Compound  Symmetry  Case  Method  Computed energy gap [eV]  lab value
Tl2Pb3Se4  P-3m1  -  HSE06  0.6  -
TlLaO2 (thallium lanthanum oxide)  P-3m1  -  HSE06  2.8  -
monoclinic Rb2KScF6  -  -  HSE06  8.7  -
Li4ZrTiN4 (lithium zirconium titanium nitride)  P2  -  HSE06  2.6  -
LuAcS3 (lutetium actinium sulfide)  Cmcm  start: r²SCAN  GW (G0W0 from r2SCAN)  2.2  -
KCu3S2 (potassium copper sulfide)  P-3m1  -  HSEsol  2.3  KCu3S2 (C2/m): band gap 1.46 eV (powder, UV-vis absorption)
Tl2GeBr6  Fm-3m  -  HSE06+D3  1.6  -
K2Na2Lu3FeO8  C2/m  -  r2SCAN+U  2.6  -